Calculated properties

formula; symmetry; case; observed; method; remark; result
AsClFeMn; Pmm2, No. 25; -; -; rev-vdW-DF2; -; "density 5.229 g/cm3; average nearest-neighbor distance ⟨dNN⟩ 2.376 Å; cell parameter a 3.207 Å; lattice constant b 3.745 Å; c lattice constant 5.848 Å; mean bond length between the Mn site and its 8 nearest neighbours 2.432 Å"
fcc In; -; -; In (I4/mmm): volume = 26.14 Å³/atom (diffraction); CHGNet 0.3.0 (machine-learned potential); -; volume 27.8 Å3/atom
CaF₆Rb₂Zn; P4/mmm, No. 123; -; -; DFT-PBEsol; -; "G_VRH 31.43 GPa; Young's modulus (Voigt–Reuss–Hill average) 80.44 GPa; elastic stiffness constant C11 117.0 GPa; elastic stiffness constant C12 29.60 GPa; elastic stiffness constant C13 32.57 GPa"
Ge4Se3S; Pm-3m; -; -; DFT-PBE; without LO-TO splitting; highest Γ-point phonon frequency 116 cm⁻¹
HFeO2; Cmcm; started as Cmcm; formation enthalpy = -549.6 kJ/mol (powder, 298.15 K, acid-solution calorimetry); DFT-PBEsol; -; heat of formation -1.14 eV/atom
ordered Zr₀.₅Hf₀.₅GeSi; C2, No. 5; -; -; PW91; -; calculated bandgap energy 0.00 eV
ordered MgS₀.₂₅Se₀.₇₅; Pm, No. 6; -; -; MACE-MPA-0 (machine-learned potential); -; volume 26.2 Å3/atom
NiSi₂; P3̄m1, No. 164; -; NiSi2 (Fm-3m): formation enthalpy = -94.2 kJ/mol, or -0.325 eV/atom (298 K); MACE-MPA-0 (machine-learned potential); -; heat of formation -0.10 eV/atom
Sb2SeTe2; -; sheet, +0.5% biaxial strain in its plane; -; DFT-PBE; -; "E(ε) − E(0) 0.326 meV per atom; average in-plane stress (tensile positive) 0.375 N/m"
CaMg; R3̄m, No. 166; C2/m ordering; -; PBE+D3(BJ); -; volume 32.5 Å3/atom
ordered Cs₀.₅Na₀.₅O₄I; R3̄m, No. 166; -; -; mBJ; doubtful; harmonic average of the effective mass of holes over crystal directions 6.512 m_0
CoFe₇; Im3̄m, No. 229; under biaxial strain of +2.4% in the (001) plane, other dimensions fixed; -; PET-OMat-S (machine-learned potential); -; "E(ε) − E(0) 14.19 meV per atom; average in-plane normal stress (+ tensile, − compressive) 7.976 GPa"
ZrTiC2; R-3m; -; -; DFT-r2SCAN; without LO-TO splitting; highest Γ-point phonon frequency 696 cm⁻¹
Co₃PtSi₄; R3, No. 146; at a pressure of 4 GPa; -; DFT-PBE; -; density of states N(E) averaged over approximately EF ± 0.2 eV 0.443 states/eV per atom
Ga2Ge2S5; -; sheet; -; DFT-PBE; -; work function φ 5.38 eV
Al2NP; P3m1; +2% biaxial strain in the (0001) plane; -; AM05; -; volume 15.4 Å3/atom
NaCl-type CdSe; -; -; CdSe (P63mc): volume = 28.05 Å³/atom (diffraction); DFT-r2SCAN; -; volume 23.1 Å3/atom
N₃NbZr₂; P3̄m1, No. 164; -; -; AM05; doubtful: it includes the strain energy of another functional's geometry; heat of formation -1.59 eV/atom
Sc2LuAlO6; P-6m2; +3% uniaxial strain along [0001]; -; DFT-PBEsol; -; electron effective mass m* 0.58 m_0
ClHLi₂; R3̄m, No. 166; uniaxially strained by +1% along [11̄00]; -; DFT-PBEsol; -; "E(ε) − E(0) 0.186 meV per atom; axial stress under uniaxial loading (tensile positive) 0.461 GPa"
Fe₃Se₄; C2/m, No. 12; non-spin-polarized; Fe3Se4 (C2/m): band gap = 0 eV (metallic, no gap); r²SCAN+rVV10; -; calculated bandgap energy 0.00 eV
ordered HfTe₁.₅Se₀.₅; -; 2D sheet; -; HSEsol; doubtful: the step to a band edge, which was taken from another method's bands, may not hold here; ionization potential 4.96 eV
LaNbO₆Pb₂; Fm3̄m, No. 225; -; -; SevenNet-l3i5 (machine-learned potential); -; heat of formation -2.07 eV/atom
Al₅Ir; R3̄c, No. 167; under biaxial strain of +1.6% in the (0001) plane, other dimensions fixed; -; PET-OMat-S (machine-learned potential); -; "E(ε) − E(0) 6.628 meV per atom; average in-plane normal stress (+ tensile, − compressive) 4.108 GPa"